Compound, Symmetry, System, Functional, Remark, Result, measured
Cr2CoGa, "Fm-3m, cubic", P = 6 GPa, GGA-PBE, -, net magnetization 1.45 μB/atom, -
ordered LiBr0.5Cl0.5, "R-3m, rhombohedral", -, GGA-PBEsol, -, ΔE relative to the P4/mmm configuration -5.767 meV per atom, -
In6GaAlP8, "Pm, monoclinic", -, MS2, doubtful: it includes the strain energy of another functional's geometry, E_f -0.27 eV/atom, -
TaSbO5, "P2/m, monoclinic", +0.8% equibiaxial strain in (001), AM05, doubtful: it includes the strain energy of another functional's geometry, strain-induced change in total energy 4.750 meV per atom, -
h-boron nitride, -, -, LDA, -, theoretical band gap E_g 3.45 eV, "band gap 6.4 eV (hexagonal, approximate)"
ordered W0.75Mo0.25C, "Imm2, orthorhombic", -0.75% [100] uniaxial strain, GGA-PBEsol, -, length of lattice vector a 2.877 Å; b-axis lattice constant 11.30 Å; cell length c 5.026 Å; crystal density 14.14 g/cm3; mean nearest-neighbour distance 2.183 Å; distance from carbon to the closest atom in its first coordination shell 2.181 Å, -
AlPd6Au, P4/mmm, -, SevenNet-0 (machine-learned potential), -, E_f -0.36 eV/atom, -
RuIr3O8, "Cmmm, orthorhombic", -, PET-OMat-S (machine-learned potential), -, VRH shear modulus G 100.9 GPa; E_VRH 268.9 GPa; Voigt-Reuss-Hill Poisson ratio ν_VRH 0.332; polycrystalline P-wave velocity 6.259 km/s; transverse wave speed c_T in a polycrystalline solid 3.138 km/s; Debye temperature from elastic constants 472.9 K, -
Ba2RuNbO6, "P4/mmm, tetragonal", -, GGA-PBE, -, length of lattice vector a 4.102 Å; cell length c 8.100 Å; crystal density 6.879 g/cm3; mean nearest-neighbour distance 2.175 Å; distance from oxygen to the closest atom in its first coordination shell 1.969 Å; d_max from O to its first coordination shell 2.081 Å, -
NbMoO4, "Pmn21, orthorhombic", -, GGA-PBEsol, -, mean atomic volume 11.2 A^3/atom, -
trigonal lithium niobate, -, P = 1.5 GPa, GGA-PBE, without LO-TO splitting, highest optical phonon frequency at Γ 860 cm^-1, "LiNbO3 (R-3) at ambient pressure: highest zone-centre phonon 738 cm⁻¹ (powder, Raman scattering)"
PdNb2S3Se3, "Cm, monoclinic", +1.6% axial strain along [010] at fixed cross-section, vdW-DF2, -, electronic density of states near the Fermi level (within about 0.2 eV) 0.180 states/eV per atom; strain-induced change in total energy 2.495 meV per atom; σ_uniaxial (tensile > 0) 1.981 GPa, -
zinc oxide (ZnO), "P42/mnm, tetragonal", -, rigid-ion Morse (force field), -, VRH shear modulus G 29.05 GPa; E_VRH 81.43 GPa; elastic tensor component C11 141.8 GPa; elastic tensor component C12 121.4 GPa; elastic tensor component C13 132.7 GPa; elastic tensor component C33 236.0 GPa, "ZnO (P63mc): Young's modulus 129 GPa (approximate, value used for microwire); ZnO (hexagonal, P63mc): shear modulus 45 GPa (polycrystal, 293 K)"
silicon carbide (SiC), "Pmm2, orthorhombic", -, GGA-PBE, -, electronic density of states near the Fermi level (within about 0.2 eV) 0.152 states/eV per atom, -
potassium hexachloroniobate(V) (KNbCl6), "F-43m, cubic", -, LDA, -, "theoretical direct gap E_g,dir 1.761 eV", -
rock-salt HfC, Fm-3m, +1.5% uniaxial strain along [001], AM05, -, electronic density of states near the Fermi level (within about 0.2 eV) 0.145 states/eV per atom; strain-induced change in total energy 4.168 meV per atom; σ_uniaxial (tensile > 0) 7.075 GPa, -